First-principles data

Within PBEsol, α-quartz silica is found to have a calculated minimum direct band gap of 6.817 eV. When SiO2 (P42/mnm) is measured, the optical gap is 8.75 eV (single crystal, 290 K, optical absorption threshold).

Within HSE06@PBE, w-boron nitride (P6₃mc) (under biaxial strain of +2% in the (11-20) plane) is found to have a calculated minimum direct band gap of 9.618 eV. Measurements on BN (hexagonal layered, P63/mmc) find a smallest direct gap of 6.36 eV (film, 300 K, photocurrent excitation spectroscopy).

Within LDA, In5Ga3Te8 (C2) (+1.5% shear strain between [100] and [010]) is found to have a calculated minimum direct band gap of 0.439 eV.

AuBiNF (P3m1) was studied in HSE06, where its calculated minimum direct band gap equals 1.458 eV.

Within PBE, Ti₂Ni₂InP (R3m) is found to have a calculated minimum direct band gap of 0.152 eV.

A 2D form of Al₂InGaTeSe₃ (biaxial in-plane strain ε = +1%) was studied in PBE0@PBE, where its calculated minimum direct band gap equals 3.362 eV.

Within PBEsol, Cd₂HgZn₃S₆ (P3m1) (cell parameters taken from Mg₂HgZn₃S₆) is found to have a calculated minimum direct band gap of 0.904 eV.

InGaAl2N4 (P-42m) (+4.5% biaxial strain in the (100) plane, other dimensions held) was studied in HSE06@PBE, where its calculated minimum direct band gap equals 2.538 eV.

Al₇P₃As₂Sb₂ (R3m) (under biaxial strain of -3% in the (0001) plane) was studied in B3LYP, where its calculated minimum direct band gap equals 1.935 eV.

Within r2SCAN, BaCaZr₂O₆ (Amm2) is found to have a calculated minimum direct band gap of 4.280 eV.

ScInGa₂O₆ (P-3m1) (under biaxial strain of -2% in the (0001) plane) was studied in HSE06, where its calculated minimum direct band gap equals 4.119 eV.

Within HSE03, zirconium germanate (Cmmm) is found to have a calculated minimum direct band gap of 2.670 eV.

ZrO2 (P42/nmc) (-2% uniaxial strain along [110]) was studied in HSE06@PBE, where its calculated minimum direct band gap equals 6.123 eV. In the lab, ZrO2 (tetragonal, P42/nmc) shows a smallest direct gap of 5.87 eV (film, nanostructure, 5 nm layers in Al2O3 nanolaminate, Al2O3 absorption subtracted, optical transmission and reflection).

AlBN2 (Amm2) was studied in PBE+D3(BJ), where its calculated minimum direct band gap equals 2.234 eV.

La4LuSc3O12 (P-1) (-1% uniaxial strain along [001]) was studied in vdW-DF2, where its calculated minimum direct band gap equals 3.836 eV.

bismuth chloride (Pm-3m) (under biaxial strain of -1% in the (001) plane) was studied in HSEsol, where its calculated minimum direct band gap equals 1.401 eV.

GaNbC₂ (P6₃mc) was studied in PBEsol, where its calculated minimum direct band gap equals 0.886 eV.

HgZn₂Sn₃P₆ (P-4m2) was studied in HSE06, where its calculated minimum direct band gap equals 0.755 eV.

WMoS₃Te (P3m1) (under biaxial strain of -3% in the (0001) plane) was studied in r2SCAN, where its calculated minimum direct band gap equals 1.132 eV.

Within revPBE, ordered Sn₀.₂Si₀.₈C (R3m) ([1-100]–[0001] shear strain: +6.75%) is found to have a calculated minimum direct band gap of 2.548 eV.

Cd₃Se₂Te (P3m1) ([1-100]–[11-20] shear strain: +1.2%) was studied in r2SCAN+D4, where its calculated minimum direct band gap equals 0.460 eV.

Within HSE06, W2SSe3 (P-3m1) is found to have a calculated minimum direct band gap of 1.367 eV.

Within PBEsol, SrNb2O6 (P4/mmm) (+2.25% biaxial strain in the (001) plane, other dimensions held) is found to have a calculated minimum direct band gap of 2.077 eV. In the lab, unstrained SrNb2O6 (P21/c) shows a band gap of 4.18 eV (powder, UV-vis diffuse reflectance absorption edge).

Sc₂TaNbO₈ (P2) (+2.4% strain applied along the [100] axis) was studied in LDA, where its calculated minimum direct band gap equals 3.637 eV.